Calculated properties

PET-OMAD-S (machine-learned potential) gives CuAlTe₂ (space group No. 160) (uniaxial [11̄00] strain of +4.5%) a lowest optical phonon at the zone centre (negative if imaginary) of 36.56 cm⁻¹.

DFT-PBEsol predicts that MnP-type NiSi (space group No. 62) (uniaxial [001] strain of -2%) has a volume of 12 Å³/atom. As measured, unstrained NiSi (Pnma) has a volume of 12.09 Å³/atom (diffraction).

PET-MAD-S 1.6+D3(BJ) (machine-learned potential) predicts that Na3TiF7 (space group R3m) has an elastic constant C44 of 32.91 GPa, a highest zone-centre vibration of the computed cell of 562.4 cm⁻¹, a Poisson's ratio (Hill average) of 0.362, a longitudinal speed of sound in a polycrystal of 4.730 km/s, a transverse speed of sound in a polycrystal of 2.202 km/s and an elastic Debye temperature of 319.1 K.

DFT (LDA) predicts that Hg₃Sb₂Cl₂ (space group No. 2) has a highest zone-centre vibration of the computed cell of 271.5 cm⁻¹.

DFT-HSE06 predicts that Cd₃ZnTe₃S (space group No. 25) (uniaxial [001] strain of -1%) has a lattice constant a of 4.426 Å, a lattice constant b of 9.030 Å, a lattice constant c of 6.173 Å, a density of 5.502 g/cm³, a mean distance to the nearest neighbour of 2.631 Å and a shortest distance from S to its first shell of neighbours of 2.503 Å.

DFT-HSE06 gives BaPbSSe (space group No. 160) a computed smallest direct gap of 2.417 eV and a hole mass (harmonic mean over directions) of 0.410 m_e.

DFT-PBEsol gives Cd4SnS3Se2 (space group Imm2) a lowest optical phonon at the zone centre (negative if imaginary) of 48.16 cm⁻¹.

DFT-r2SCAN gives MgHg₄S₄Se (space group No. 160) (+1.6% equibiaxial strain in (0001), other strain components zero) an energy relative to the unstrained cell of 5.254 meV/atom and a mean in-plane stress, positive in tension of 1.949 GPa.

DFT-r2SCAN gives TlHF₂ (space group No. 166) a lowest optical phonon at the zone centre (negative if imaginary) of 54.44 cm⁻¹, a mean electronic relative permittivity of 2.375, a long-wavelength refractive index (mean over directions) of 1.541 and a birefringence (extraordinary less ordinary index) of -0.021.

MACE-MPA-0 (machine-learned potential) predicts that ZrTiAl₆ (space group No. 123) has an elastic constant C44 of 78.83 GPa, a Poisson's ratio (Hill average) of 0.256, a longitudinal speed of sound in a polycrystal of 7.196 km/s, a transverse speed of sound in a polycrystal of 4.119 km/s and an elastic Debye temperature of 536.8 K.

DFT-r2SCAN gives TiCuAl (space group Imma) a lowest optical phonon at the zone centre (negative if imaginary) of 123.3 cm⁻¹.

B1WC gives BeO₂ (space group No. 205) ((001) in-plane biaxial strain of -1%) a computed band gap of 6.1 eV.

DFT-r2SCAN predicts that NaNCO (space group No. 160) (P = 10 GPa) has an electron effective mass of 0.59 m_e.

vdW-DF2 gives Au₅InF₈ (space group No. 119) a computed band gap of 0.0 eV.

DFT-HSE06 predicts that CsInW2O8 (space group P-3m1) (-2% biaxial strain in the (10-10) plane) has a computed band gap of 6.3 eV.

DFT-r2SCAN predicts that Li₄AuNI₂ (space group No. 71) (remark: doubtful) has a hole mass (harmonic mean over directions) of 0.805 m_e.